Zr2NbCN2(010) surface (Imm2), slab thickness = 9.0 Å by r2SCAN => surface energy γ 1.54 J/m^2
GeBi2Te4 (R-3m), 2D sheet, 2 monolayers by rev-vdW-DF2 => CBM depth below vacuum 4.43 eV
AuAgTe4 (P2/c), neutral tellurium vacancy defect (4-fold site), relative to the pure elements, supercell of 24 atoms by r2SCAN (remark: doubtful: it includes the strain energy of another functional's geometry) => formation energy E_f 1.11 eV
FeB-type HfSi by LDA (VWN) => calculated bandgap energy 0.00 eV
TiSn3S6Se2 (Cm), neutral Sn vacancy (next to 5 S and 1 Se), 24-atom cell by PBE => calculated widest DOS gap near the Fermi level EF 0.565 eV, calculated energy gap between occupied and unoccupied states 0.565 eV
ordered InTe0.5Se0.5, (110) thin film, roughly 9 Å in thickness, corresponding to a {100} face of the cubic parent by r2SCAN+SOC => electronic DOS in a window of about ±0.2 eV centered on the Fermi energy 0.382 states/eV per atom
CrWB2(010) surface (Amm2), slab thickness = 6.1 Å by LDA (remark: doubtful) => surface energy γ 4.40 J/m^2
AlHf2VO8 (I-4), neutral oxygen vacancy defect (next to 1 Al), 24-site supercell by PBE => maximum atomic displacement in the host lattice 0.715 angstrom
GaSb(110) surface, slab thickness = 12.8 Å by LDA => surface energy γ 0.65 J/m^2
ZrO2 (P42/nmc) by MACE-MPA-0 (machine-learned potential) => formation energy -3.49 eV atom⁻¹ [expt.: ZrO2 (baddeleyite, P21/c): formation enthalpy = -1100.6 kJ/mol, or -3.8023 eV/atom]
ordered Sn0.5Si0.5 (P6_3mc) by PBE => highest Γ-point phonon frequency of the simulation cell 334.2 cm^-1, mixing enthalpy (reference states: Si and Sn, both in space group P63/mmc) 148.6 meV/atom
tetragonal BaFe2As2 (I4/mmm), (100) surface, 9.8 Å film by r2SCAN+rVV10 (remark: doubtful) => electronic DOS in a window of about ±0.2 eV centered on the Fermi energy 0.806 states/eV per atom
B1 PbS, arsenic substituting for sulfur, on 1 of 16 sublattice sites by LDA (remark: doubtful: it includes the strain energy of another functional's geometry) => substitution energy 1.41 eV
Ti2CN (R-3m), neutral nitrogen vacancy defect, 28-site supercell by LDA => electronic DOS in a window of about ±0.4 eV centered on the Fermi energy 0.288 states/eV per atom
InGa3Al2P6 (P3m1), neutral phosphorus vacancy defect (site 4 of 6), 36-site supercell by HSE06 => calculated energy gap between occupied and unoccupied states 0.000 eV, total magnetization of the cell 1 Bohr magnetons, largest atomic spin magnetic moment 0.125 Bohr magnetons
WS2, neutral sulfur antisite on the tungsten site in a sheet, S-rich limit, 36-atom supercell by r2SCAN (remark: doubtful: it includes the strain energy of another functional's geometry) => formation energy E_f 3.93 eV
Mg4Zn3O7 (C2/m), neutral oxygen vacancy defect (site 4 of 4), relative to the pure elements, supercell of 56 atoms by BLYP+D3 (remark: doubtful: it includes the strain energy of another functional's geometry) => formation energy E_f 5.86 eV
NiSb2 (Pnnm), (010) surface, 12.7 Å film by LDA => surface energy γ 1.06 J/m^2
Rb2Ca2AsSb (P4mm), at a (001) biaxial strain of +1.5% by HSE06@PBE => calculated widest DOS gap near the Fermi level EF 2.041 eV, calculated energy gap between occupied and unoccupied states 2.041 eV
Ga3P2As(11-20) surface (P3m1), slab thickness = 5.8 Å by MS2 => calculated min. direct gap 0.684 eV
In2GaAl2P5 (R3m), (11-20) surface, 8.0 Å film by r2SCAN0+D4 => calculated bandgap energy 2.93 eV
L12 HfRh3, neutral hafnium antisite on the rhodium site, Hf-rich limit, 32-atom supercell by PBEsol => formation energy E_f -0.94 eV
VFe (R-3m) by PBEsol => cell length a 4.015 angstrom, lattice parameter c 4.915 angstrom, density ρ 7.751 g/cm³, mean nearest-neighbor separation 2.458 angstrom, average nearest-neighbor distance around V (CN = 8) 2.458 angstrom
Mo3Se4S2, 2D sheet by PBEsol => CBM depth below vacuum 4.00 eV
TiHfCN (R3m), zirconium substituting for hafnium (next to 6 N), doped with 25% zirconium by PBE => electronic DOS in a window of about ±0.4 eV centered on the Fermi energy 0.275 states/eV per atom
fcc Ca (Fm-3m), (110) surface, 13.5 Å film by PET-OMat-S (machine-learned potential) => surface energy γ 0.47 J/m^2
Ba2Mg3Hf2Co2 (P2/m) by PBE => formation energy 0.14 eV atom⁻¹
1T-HfSe2, 2D sheet, 5 monolayers by SevenNet-l3i5+D3(BJ) (machine-learned potential) => energy of cleavage 0.45 J/m^2
Ru2PtNi(110) surface (P4mm), slab thickness = 7.6 Å by WC => electronic DOS in a window of about ±0.2 eV centered on the Fermi energy 1.354 states/eV per atom
ilmenite-type MgGeO3(0001) surface, slab thickness = 9.2 Å by PBE+rVV10L => calculated bandgap energy 3.76 eV [expt.: bulk MgGeO3 (Pbca): optical gap = 5.68 eV (polycrystal, 295 K, diffuse reflectance)]
Ge2Sn(11-20) surface (P-3m1), 4.3 Å film with H-terminated surfaces by PBE => valence band maximum below the vacuum level 4.94 eV
TaWS2Se2 (P3m1), phosphorus substituting for sulfur (next to 3 Ta), doped with 25% phosphorus by optB86b-vdW => electronic DOS in a window of about ±0.4 eV centered on the Fermi energy 0.365 states/eV per atom